Calculated properties

With r2SCAN+rVV10, we obtain for vanadium boride (V₂B₃) in Cmcm a cell volume per atom of 8.2 Å^3/atom. Measurements on it find a volume of 8.41 Å³/atom (diffraction).
Calculations on NiFe₈Ga₇Te₈O₄₈ in C2 with DFT-HSE06 yield a cell volume per atom of 10.5 Å^3/atom.
Calculations on strontium calcium titanium oxide (SrCa₂Ti₂O₇) in I4/mmm with DFT-HSE06 yield a cell volume per atom of 12.2 Å^3/atom.
Calculations on Cu3SiS4 in Pmn21 with DFT-HSE06 yield a cell volume per atom of 17.9 Å^3/atom.
Calculations on Ti₅Si₃ (pentatitanium trisilicide) in P6₃/mcm with DFT-PBEsol yield a cell volume per atom of 15.0 Å^3/atom. When it is measured, the volume is 15.57 Å³/atom (diffraction).
With DFT-r2SCAN, we obtain for VNi2Ir in P4/mmm a cell volume per atom of 11.9 Å^3/atom.
Calculations on LaVGe3 in P63/mmc with DFT-r2SCAN yield a cell volume per atom of 19.7 Å^3/atom.
With r2SCAN+rVV10, we obtain for the Fe-Al compound Fe₈Al₃ in R3̄m a cell volume per atom of 12.1 Å^3/atom.
With DFT-r2SCAN, we obtain for Cu₂B₂Se₃S in C2 a cell volume per atom of 16.1 Å^3/atom.
With r2SCANh, we obtain for spinel zinc gallate a cell volume per atom of 10.2 Å^3/atom.
Calculations on ZrV2Ga4 in I4/mmm with r2SCAN+rVV10 yield a cell volume per atom of 15.4 Å^3/atom.
Calculations on sinhalite (MgAlBO₄) with r2SCAN+rVV10 yield a cell volume per atom of 8.6 Å^3/atom. Experimentally, it has a volume of 8.66 Å³/atom (diffraction).